{"compound": "In5Se5Cl", "space_group": "P2_1/m", "method": "G0W0 with spin-orbit coupling", "calculated energy band gap [eV]": 1.62}
{"compound": "Mn2Fe3Al4", "space_group": "I4/mmm", "system": "no spin", "method": "r2SCAN", "calculated energy band gap [eV]": 0.00}
{"compound": "K2CN2 (dipotassium cyanamide)", "space_group": "C2/m", "method": "HSE06", "calculated energy band gap [eV]": 4.74}
{"compound": "Mg3WN4", "space_group": "Pmn2_1", "method": "an optimally tuned hybrid with spin-orbit coupling", "calculated energy band gap [eV]": 5.25}
{"compound": "Sr8Bi5Cl", "space_group": "I-4", "method": "HSE06", "calculated energy band gap [eV]": 0.90}
{"compound": "ZrGeTe3", "space_group": "Pnma", "method": "HSE06", "calculated energy band gap [eV]": 0.41}
{"compound": "Sn3Se3S", "space_group": "P2_1/m", "method": "HSE06", "calculated energy band gap [eV]": 1.37}
{"compound": "Sr2GaSbO6", "space_group": "R-3", "method": "HSE06", "calculated energy band gap [eV]": 3.33, "experiment": "Sr2GaSbO6 (I4/m): band gap = 3.52 eV (powder, 295 K, diffuse reflectance)"}
{"compound": "Ba5Sb2O2", "space_group": "Cc", "method": "r2SCAN+rVV10", "calculated energy band gap [eV]": 1.33}
{"compound": "Bi2Ge2S5", "space_group": "P-3m1", "method": "optB86b-vdW", "calculated energy band gap [eV]": 0.58}
{"compound": "Hf(SO4)2 (hafnium disulfate)", "space_group": "Pnma", "method": "G0W0 with spin-orbit coupling", "calculated energy band gap [eV]": 7.51}
{"compound": "IO3 (iodine trioxide)", "space_group": "P-1", "method": "HSE06", "calculated energy band gap [eV]": 3.49}
{"compound": "NaSb3O4Cl2", "space_group": "Amm2", "method": "r2SCAN+rVV10", "calculated energy band gap [eV]": 2.29}
{"compound": "Ga4GeSb2Se", "space_group": "I-4", "method": "G0W0 with spin-orbit coupling", "calculated energy band gap [eV]": 0.64}
{"compound": "Na6MgBr8", "space_group": "Fm-3m", "method": "HSE06", "calculated energy band gap [eV]": 5.48}
{"compound": "Zn2OS", "space_group": "I-42d", "method": "HSE06", "calculated energy band gap [eV]": 2.56, "experiment": "ZnO0.5S0.5 (alloy): band gap = 2.6 eV (film)"}
{"compound": "ordered Cd0.8Zn0.2S", "space_group": "R3m", "method": "evGW0", "calculated energy band gap [eV]": 2.58}
{"compound": "MgPdF6", "space_group": "Fm-3m", "method": "r2SCAN", "calculated energy band gap [eV]": 1.99}
{"compound": "MgInGaTe4", "space_group": "I-4", "method": "HSE06", "calculated energy band gap [eV]": 1.45}
{"compound": "Ba5Nb2O9(O2)", "space_group": "C2/c", "method": "HSE06", "calculated energy band gap [eV]": 4.24}
{"compound": "Sc3AgO", "space_group": "I4/mcm", "method": "HSE06", "calculated energy band gap [eV]": 0.00}
{"compound": "KClO4", "space_group": "F-43m", "method": "HSE06", "calculated energy band gap [eV]": 7.08, "experiment": "KClO4 (Pnma): band gap = 6.0 eV (approximate value)"}
{"compound": "BiZrO4", "space_group": "P-1", "method": "G0W0 with spin-orbit coupling", "calculated energy band gap [eV]": 2.32}
{"compound": "NaGe3SbTe5", "space_group": "Cm", "method": "HSE06", "calculated energy band gap [eV]": 0.86}